Simulation summary

Q: What does PBE give for K5AuO2I2 (#55)?
A: The enthalpy of formation is -1.25 eV/atom.

Task: estimate the r2SCAN+rVV10 result for KSi2O4Cl (#12).
Answer: enthalpy of formation -2.80 eV/atom

Task: estimate the r2SCAN+rVV10 result for ScTh2Te7 (#11) (no spin).
Answer: enthalpy of formation -1.23 eV/atom

Task: estimate the r2SCAN+D4 result for P2NH2S3 (#1).
Answer: enthalpy of formation -0.28 eV/atom

Task: estimate the r2SCAN result for SrOs2O7 (#63).
Answer: enthalpy of formation -1.44 eV/atom

Task: estimate the r2SCAN result for NaLi2AlH6 (R3).
Answer: enthalpy of formation -0.30 eV/atom

Task: estimate the PBE result for CsRbF2 (#227).
Answer: enthalpy of formation -2.63 eV/atom

Task: estimate the PBEsol result for NaRhAs (#14).
Answer: enthalpy of formation -0.47 eV/atom

Q: What does PBE give for λ-WFe2?
A: The enthalpy of formation is -0.04 eV/atom.

Q: What does rev-vdW-DF2 give for ThTe3 (#11)?
A: The enthalpy of formation is -0.95 eV/atom.

Task: estimate the r2SCAN result for In3SbAs2 (#44).
Answer: enthalpy of formation -0.33 eV/atom

Q: What does r2SCAN give for RbNaCrO4 (#9)?
A: The enthalpy of formation is -2.08 eV/atom.

Q: What does r2SCAN give for Ba4PbBiO8 (#12)?
A: The enthalpy of formation is -2.22 eV/atom.

Q: What does r2SCAN give for Mn2Ni2GeAs (#115)?
A: The enthalpy of formation is -0.34 eV/atom.

Q: What does r2SCAN give for EuB2O3F2 (P321)?
A: The enthalpy of formation is -3.10 eV/atom.

Q: What does PBE give for Tm2Ni9Be8 (#166)?
A: The enthalpy of formation is -0.35 eV/atom.

Q: What does HSE06 give for Li2TiS3 (C2/m)?
A: The enthalpy of formation is -1.50 eV/atom.

Q: What does rev-vdW-DF2 give for Pb2Bi2O4S (#10)?
A: The enthalpy of formation is -1.02 eV/atom.

Task: estimate the r2SCAN+U result for Cs2Fe2V2O9 (#164).
Answer: enthalpy of formation -2.10 eV/atom

Task: estimate the r2SCAN result for Be2CoO3 (Cc).
Answer: enthalpy of formation -2.27 eV/atom

Q: What does r2SCAN+rVV10 give for Fe2VF6 (#136)?
A: The enthalpy of formation is -2.61 eV/atom.

Task: estimate the r2SCAN result for NaTaO3 (R-3c).
Answer: enthalpy of formation -2.90 eV/atom
Experiment gives NaTaO3 (orthorhombic perovskite, Pnma) a formation enthalpy of -1378 kJ/mol (powder, 298 K, oxide melt solution calorimetry with thermochemical cycle).

Task: estimate the PBE result for ZrFe4Co6Pd (#123).
Answer: enthalpy of formation -0.14 eV/atom

Task: estimate the r2SCAN result for EuRe2 (Fd-3m).
Answer: enthalpy of formation 0.21 eV/atom

Task: estimate the r2SCAN result for Rb5Al4F17 (#123).
Answer: enthalpy of formation -3.58 eV/atom

Q: What does r2SCAN give for Th13Co8Au6Pb13 (R3)?
A: The enthalpy of formation is -0.43 eV/atom.

Task: estimate the r2SCAN+rVV10 result for Gd3Cu3Sb4 (I-43d).
Answer: enthalpy of formation -0.84 eV/atom

Task: estimate the r2SCAN+rVV10 result for Cs2Cd3Se4 (#72).
Answer: enthalpy of formation -1.05 eV/atom

Task: estimate the r2SCAN result for Tl2AgCuTe2 (#129).
Answer: enthalpy of formation -0.21 eV/atom

Q: What does r2SCAN give for RbCuC2 (#131)?
A: The enthalpy of formation is 0.23 eV/atom.

Q: What does r2SCAN give for CrRhPt2 (#123)?
A: The enthalpy of formation is -0.29 eV/atom.

Task: estimate the r2SCAN result for Lu10Mn12CuC18 (#160).
Answer: enthalpy of formation -0.26 eV/atom